Na2CuSbS3 (P21/c): theory against experiment

Band gap: experiment: 1.8 eV (monoclinic Na2CuSbS3 type, powder, diffuse reflectance spectroscopy) | calculated: hybrid DFT (HSE06) 2.13 eV; DFT (r2SCAN) 1.53 eV